Calculated properties

| crystal | symmetry | system | functional | remark | result | measured |
|---|---|---|---|---|---|---|
| breaking of the Si-O bond in a cluster model of SiO2, Si(OSiH3)(OH)2-OSiH3, on reaction with H3PO4 in the aqueous phase | - | associative pathway, 4 additional explicit waters, etchant concentration 1 mol/L | B3LYP-D4/C-PCM | this method missed its lab check | rise in G at 25 °C evaluated between the same two points as the ωB97M-V barrier 61.8 kJ/mol | - |
| pristine Ru(0001) | - | C atom (in C7H9Ru; bonded to H, 2 C and Ru; one of 4 alike) of the adsorbed product of the step Ru(EtCp)2 → Ru(EtCp)* + EtCp*, coverage 0.99 × 10¹⁴ cm⁻² | RPBE ΔSCF on r²SCAN+rVV10 geometries | not checked against measurements; the product may have lower forms | core-level C 1s binding-energy shift (relative to C bonded to H, 2 C and Ru in gaseous Ru(EtCp)2, the lower in binding energy of 2 such, after adding the adsorbate-free surface's work function) -0.46 eV | - |
| zinc blende ZnO co-doped with 16.7% Na and 16.7% In on the cation sites | - | zero external stress, random alloy modelled by one Zn32Na8In8O48 SQS | r²SCAN+rVV10 | - | mean atomic charge of Zn from Bader analysis 1.27 e; mean atomic charge of In from Bader analysis 1.81 e; mean atomic charge of Na from Bader analysis 0.85 e; mean atomic charge of O from Bader analysis -1.29 e | - |
| AlN(0001) with 3/4 ML of F (1 ML = one per top-layer Al atom) | - | surface F atom (bonded to Al; accepting an H bond from O; level with the adsorbate-free surface's top heavy atom) beside intact adsorbed acetic acid, coverage 1.00 × 10¹⁴ cm⁻² | r²SCAN ΔSCF on r²SCAN+rVV10 geometries | its lab check passed, but had no case like this; the slab has an unscreened polarization field; the slab's own field lowers the top's lines by roughly 0.55 eV against the substrate's; a bond of the surface opens | F 1s binding energy (referenced to the vacuum level of the adsorbate-free surface, calibrated to one measured line) 691.62 eV | - |
| Sc_Hf point defect close to the interface of amorphous HfO2 on amorphous InGaZn4O7 | - | a-HfO2 side, 0.7 Å from interface 1, site with 5 O nearest neighbors | HSE06 | one site in one model; a metastable level; this method missed its lab check | E(0/-1) − E_V, with E_V of amorphous InGaZn4O7 1.44 eV; trap depth below the conduction band of amorphous InGaZn4O7, 0/-1 transition 1.03 eV; E(0/-1) − E_V, with E_V of amorphous HfO2 1.16 eV; trap depth below the conduction band of amorphous HfO2, 0/-1 transition 4.39 eV | - |
| hafnium zirconate (HfZrO4) | Pc | tungsten dopant on a hafnium site next to a vacancy on the oxygen sublattice, polar orthorhombic phase, Hf and Zr in alternate (001) planes, charge 0, spin 1, on the O site with 2 Hf and 2 Zr at a mean 2.19 Å, about C1 symmetry, nucleus: W with 6 O at 2.07 to 2.17 Å, part of the defect and with the most spin | HSE06 | transition-metal guests' couplings missed their lab check; much of the isotropic part may be the PAW potential's error; the PAW potential made test molecules' isotropic parts too large; the orbital term is left out, and may be large; the isotropic part lacks core polarization; in a test radical the isotropic part was over 25% off the all-electron value | ¹⁸³W Fermi contact coupling a_iso -154 MHz | - |
| SiHCl3 adsorbed on Si-terminated PtSi(011) (axes b < a < c) precovered with 3.8 CH3 per nm² | - | supercell area of 1.58 nm² | rev-vdW-DF2 | - | q_ads (Bader) -0.05 e; adsorption-induced work function shift Δφ 0.20 eV; largest harmonic frequency of the adsorbed species 2200 cm-1 | - |
| reaction SiH3CH3* → SiH2CH3* + H* on Si-terminated C54-TiSi2(111) precovered with 3.9 (Cp) per nm² | - | supercell area of 1.82 nm² | rev-vdW-DF2 | the layer has a lower arrangement that the search missed | transition-state Si–H bond length for the bond being broken 2.44 Å; magnitude of the TS imaginary frequency with the slab atoms held fixed 50 cm-1; net Bader charge of the adsorbate at the transition state -0.48 e; ZPE(TS) − ZPE(reactant state) -0.03 eV | - |
| polar orthorhombic (Pca21) ZrO2 with Zn on 3.12% of the cation sites and compensating vacancies on 1.56% of the O sites | - | (111) film at +2% biaxial strain, one quasi-random Zr31ZnO63 cell, uniform polarization reversal with the polar and spacer layers swapping roles | PBEsol | the same calculation in r2SCAN+rVV10 missed its lab check; real films switch at far lower fields | E_c,int from the path's maximum slope, forward direction 5.7 MV/cm; E_c (intrinsic, max. path slope, backward) 4.9 MV/cm | - |
| Ge dangling bond back-bonded to three Ge atoms near the GeO2/Ge(001) interface | - | 1.5 Å into the Ge from interface 2, total charge 0, reaction: Ge• + HF → Ge-F + H | r²SCAN | one path at one site in one model; the released atom ends up bonded, not free; not checked against measurements | energy of the reaction-path starting point relative to the neutral dangling bond and HF at infinite separation -0.33 eV; E_TS relative to neutral DB + HF(g) 1.23 eV; energy of the reaction-path end point relative to the neutral dangling bond and HF at infinite separation 0.76 eV | - |
| reaction Rh(CH2CHCH2)(CO)2* → Rh(CH2CHCH)(CO)2* + H* on Si-terminated MnP-type RhSi(011) (axes b < a < c) precovered with 3.8 CH2CHCH2 per nm² | - | supercell area of 1.58 nm² | harmonic transition-state theory on RPBE//rev-vdW-DF2 | the layer has a lower arrangement that the search missed; the barrier may be far too high, as the path may not begin at the reactant's lowest pose; the barrier may be too low, as DFT didn't follow the whole path; may be too fast, as any rise to the separated fragments isn't counted; the reactant is unbound in this method, so this means little | log10(k_f/s⁻¹) at 200 °C 5.8; log10(k_f/s⁻¹) at 300 °C 7.3; log10(k_f/s⁻¹) at 400 °C 8.5 | - |
| NiCl2(10-14) with one added NiCl2 unit | - | reaction Ni* + 2 Cl* + H(Me2amd)(g) → NiCl(Me2amd)(g) + HCl(g) (Me2amd = N,N'-dimethylacetamidinate) at the added Ni atom (originally bonded to 4 Cl), 1.44 nm² cell | rev-vdW-DF2//r²SCAN+rVV10 | r2SCAN+rVV10 missed its lab check on which materials etch | overall ΔE per removed atom 1.14 eV | - |
| Na_1 on Al(111) | - | - | PBEsol | the same calculation in r2SCAN+rVV10 missed its lab check on barriers | lowest hopping diffusion barrier 0.010 eV | - |
| 4H polytype of SiC (P6₃mc) in which cadmium occupies 1.56% of the carbon sites (7.6×10²⁰ dopants per cm³) | - | neutral dopant in a periodic supercell, hexagonal site with 4 Si neighbors, undoped r2SCAN lattice parameters, 3m site symmetry, without SOC | TASK on r²SCAN geometries | not checked against measurements; one dopant per cell can't show mixed charge states | number of free carriers per dopant atom in the host bands 0.00 | - |
| BP (F-43m) with 6.25% of the P atoms replaced by O (2.7×10²¹ cm⁻³) | - | neutral dopant in a 3m configuration, repeated periodically, cell clamped at the dopant-free r2SCAN lattice, SO coupling ignored | HSE06 on r²SCAN geometries | not checked against measurements | ΔE_VBM (doped − undoped, lowest sublevel, maj. spin) -0.402 eV; spectral weight of the lowest component of the split valence band maximum in the majority-spin channel 16 %; energy shift on doping of the second-lowest component of the split valence band maximum in the majority-spin channel -0.250 eV; majority-spin spectral weight of the second-lowest VBM sublevel 58 %; doping-induced shift of the third-lowest level of the split top of the valence band, majority-spin 0.506 eV; spectral weight of the third-lowest component of the split valence band edge, spin majority 14 % | - |
| dicobalt hexacarbonyl tert-butylacetylene adsorbed on amorphous HfO2 with 6.7 F per nm² | - | 0.84 intact molecules per nm² | r²SCAN+rVV10 | one small patch, and a learned potential made the glass; the surface is metastable, as it has a lower form | adsorbate net charge from Bader analysis 0.00 e; vacuum energy level shift on adsorption -0.58 eV | - |
| the gas-phase dissociative electron attachment e⁻ + Mg(NEt2)(OH) → Mg(NEt2) + OH⁻ | - | - | CCSD(T)//ωB97X-D3(BJ) | not checked against measurements | thermochemical threshold at 0 K 3.03 eV | - |
| c-boron nitride | - | vacancy on the nitrogen sublattice, μ_tot(q = 0) = 1 μB, μ_tot(q = -1) = 0 μB | r²SCAN | a lower electronic state was found; from an extrapolated curve; such barriers missed their lab check, and real ones can be far lower | hole capture barrier E_b (classical, CCD, initial charge state q = -1) 1.45 eV | - |
| diamond-cubic germanium | - | substitutional molybdenum, ground-state structure at each charge state q | DD-r²SCAN | the spin is unsure; one charge would lose its carrier to a band | trap level E_t − E_v (0/−) 0.68 eV; linear pressure coefficient of ε(0/-1) − E_VBM -5 meV/GPa; pressure coefficient of the (0/-1) transition level relative to the conduction band, as depth below the CBM 54 meV/GPa | - |
| pristine (010) face of beta-Ga2O3 | - | band of the antisymmetric Si-C stretch of CH3 bonded to Si (mixed with the rock of CH3 bonded to Si; one mode per cell) at the reacting site after the step SiMe3(NMe2) → SiMe3* + NMe2*, 1.4 nm² surface cell | rev-vdW-DF2 | the product may have lower forms | mean internuclear distance r of the bonds taking part in the stretch 1.878 Å | - |
| the aqueous half-reaction [VOCl2(H2O)3] + e⁻ ⇌ [VCl2(OH)2(H2O)2]⁻ | - | - | ωB97M-V/C-PCM//B3LYP-D4 with no outer waters and a literature proton hydration energy | the same calculation in ωB97M-V/SMD missed its lab check | standard redox potential (vs. SHE) 0.24 V | - |
| amorphous Mo36Si18N46 | - | - | r²SCAN | not checked against measurements; a learned potential made the glass | density 6.60 g/cm³; rough bulk modulus 210 GPa | - |
| elemental silicon-I | - | substitutional gold next to substitutional gallium, charge +1, spin 1/2, about Cs symmetry, nucleus: Ga with 3 Si at 2.39 to 2.40 Å and 1 Au at 2.64 Å, part of the defect, 4.08 Å from the atom with the most spin | DD-PBE0 on HSE06 geometries | - | Voronoi atomic spin population ρ 0.015 electrons | - |
| orthorhombic dinickel silicide (Ni2Si) | Pnma | short axis b, intermediate axis a, long axis c | r²SCAN | - | unit cell dimension a 4.930 Å; cell length c 7.010 Å | a = 5.009 Å (powder, X-ray diffraction, on the paper's own axes) |
| alpha-Al2O3 | R-3c | Ca on Al's site next to Cl on O's site, charge +2, spin 1, about C1 symmetry, nucleus: Al with 6 O at 1.80 to 2.11 Å, 5.9 Å from the atom with the most spin | r²SCAN on HSE06 geometries | - | Voronoi atomic spin population ρ -0.004 electrons | - |
| Ti2AlN | P63/mmc | Sc on Al's site | optB86b-vdW on r²SCAN geometries | not checked against measurements | Sc impurity formation energy, referenced to bulk Sc and bulk Al 1.16 eV | - |
| a 3-atom Pd cluster on bare GaAs(110) | - | lowest form found, unreacted with the surface | rev-vdW-DF2 | the same calculation in r2SCAN+rVV10 missed its lab check; an atom lies within the surface; a much lower form may have been missed; rests on an intact structure that is metastable against reacting with the surface; the heaped form may be barely stable, or a saddle; the flat form isn't level | −E_form per atom of the adsorbed cluster, relative to isolated adatoms (positive = stable) -0.03 eV; energy to remove one atom from the cluster as an isolated adatom 0.12 eV; per-atom energy with the bulk metal as zero 0.48 eV; cohesive energy per atom of the adsorbed cluster, including its bonding to the surface, vs. free atoms (positive = bound) 3.55 eV | - |
| (110) facet of MgF2 | - | reaction Mg(acnac)* + F* → Mg vacancy + MgF(acnac)(g) (acnac = 4-iminopent-2-en-2-olate) at a top Mg atom (originally bonded to 5 F), 1.58 nm² supercell | rev-vdW-DF2//r²SCAN+rVV10 | not checked against measurements | desorption energy of the etching product 4.92 eV | - |
| amorphous In-Zn oxide (In:Zn = 5:1) | - | 12 Zn atoms, defect-free, quenched sample 5 | r²SCAN | not checked against measurements; a learned potential made the glass | mean initial-state Zn 1s BE shift of the 9 atoms with 4 O nearest neighbors (vs. the overall Zn mean) 0.09 eV; mean initial-state Zn 1s BE shift of the 3 atoms with 5 O nearest neighbors (vs. the overall Zn mean) -0.26 eV | - |
| α-quartz silicon(IV) oxide | P3221 | magnesium dopant on a silicon site next to lithium in an interstitial position, charge +1, spin 1, about C2 symmetry, nucleus: Si with 4 O at 1.60 to 1.64 Å, 3.3 Å from the atom with the most spin, mean of 2 alike | DD-PBE0 on HSE06 geometries | the ground state is unsure | Voronoi atomic spin population ρ -0.001 electrons | - |
| amorphous Ga-Zn-O with Ga:Zn = 1:2 | - | H atom (neighbours Zn at 1.61 Å (which has 3 O), Zn at 1.68 Å (3 O); nearest O at 2.59 and 2.74 Å) at interstitial H (charge -1; as H on metal; nearest metals Zn at 1.6 Å, Zn at 1.7 Å, Zn at 2.9 Å, Zn at 3.1 Å and Ga at 3.2 Å) | HSE06 on r²SCAN geometries | such values missed their lab check, which had only other elements; a learned potential made the glass; usually not the lowest form at this charge | ²H QCC (C_Q) 0.069 MHz; quadrupole asymmetry parameter η 0.50 | - |
| cubic Y2O3 | Ia-3 | Si on Y's site, charge 0, spin 1/2, on the Y site with 6 O at a mean 2.28 Å, about C1 symmetry, nucleus: O with 4 Y at 2.25 to 2.30 Å, 4.2 Å from the atom with the most spin | DD-PBE0 on HSE06 geometries | this charge is never the stable one | isotropic part of the ¹⁷O hyperfine tensor -8.41 MHz; axial component of the ¹⁷O hyperfine tensor, (A∥ − A_iso)/2 -1.88 MHz; ¹⁷O quadrupole coupling constant -0.82 MHz; Voronoi atomic spin population ρ 0.036 electrons | - |